[r2SCAN] CsCo2F7 (cesium cobalt fluoride) [Cmmm]: magnetic moment = 0.00 μB/atom
[r2SCAN] Fe3Sn [P63/mmc], spins ferromagnetic: magnetic moment = 1.89 μB/atom [expt.: Fe3Sn (P63/mmc): net moment = 1.7 μB/atom (at 2 K, by SQUID magnetometry, on a single crystal)]
[r2SCAN] PtCr2Se2Te4 [P3m1]: magnetic moment = 0.59 μB/atom
[PBE] bcc Fe [Im-3m]: magnetic moment = 2.19 μB/atom [expt.: saturation moment per atom = 2.2 μB (bcc, 0 K)]
[PBEsol] Cu2CdSiO4 [P-3m1], on the lattice of Cu2ZnSiO4: magnetic moment = 0.00 μB/atom
[PBE0] LaCrO3 (lanthanum chromium oxide) [Pnma] (remark: not the ground state): magnetic moment = 0.60 μB/atom
[WC] L10 PtCo [P4/mmm]: magnetic moment = 1.09 μB/atom [expt.: net moment = 1.2 μB/atom]
[PBE] FeCo3PtNi3 [P-4m2], -0.8% uniaxial strain along [001]: magnetic moment = 1.24 μB/atom
[LDA (VWN)] intermetallic MnFe2Ni9 [P4/mmm]: magnetic moment = 1.18 μB/atom
[vdW-DF-cx] intermetallic RuCoPtNi [Pmmm]: magnetic moment = 0.58 μB/atom
[MS2] Mn2SiO4 [Fd-3m] (remark: not the ground state): magnetic moment = 1.43 μB/atom
[PBEsol] MnSe [P63/mmc], +1.5% biaxial strain in the (10-10) plane: magnetic moment = 0.00 μB/atom
[PW91] intermetallic MoCo2Al [P4/mmm] (remark: doubtful): magnetic moment = 0.10 μB/atom
[LDA] tau-AlMn, keeping the MnGa lattice: magnetic moment = 1.09 μB/atom
[optB88-vdW] SrVSb2 (strontium vanadium antimonide) [I4/mmm], keeping the SrVBi2 lattice: magnetic moment = 0.72 μB/atom
[PBE+D3(BJ)] VSnSe4 (vanadium tin selenide) [P-3m1], +0.75% equibiaxial strain in (0001): magnetic moment = 0.19 μB/atom
[vdW-DF] RbK2Mn2F7 (rubidium potassium manganese fluoride) [I4/mmm], +1% equibiaxial strain in (001) (remark: not the ground state): magnetic moment = 0.83 μB/atom
[r2SCAN] intermetallic LaFeNi4 [P-6m2]: magnetic moment = 0.68 μB/atom
[r2SCAN] VLi5O4F [Cm]: magnetic moment = 0.00 μB/atom
[PBEsol] TiVO4 (titanium vanadium oxide) [I41md], +2.25% equibiaxial strain in (001): magnetic moment = 0.17 μB/atom
[LAK] Sr2RuNbO6 (strontium ruthenium niobium oxide) [P4/mmm]: magnetic moment = 0.12 μB/atom
[r2SCAN+rVV10] MgMnTe2 (magnesium manganese telluride) [P-4m2]: magnetic moment = 0.00 μB/atom
[PBE] AlFe2B2 MAB phase, -1% equibiaxial strain in (100): magnetic moment = 0.51 μB/atom [expt.: unstrained AlFe2B2 (orthorhombic AlFe2B2 type, Cmmm): saturation moment per atom = 0.5 μB (powder, SQUID magnetometry)]
[PBEsol] intermetallic Fe7PtPd6 [P4/mmm], +1.5% equibiaxial strain in (001): magnetic moment = 1.65 μB/atom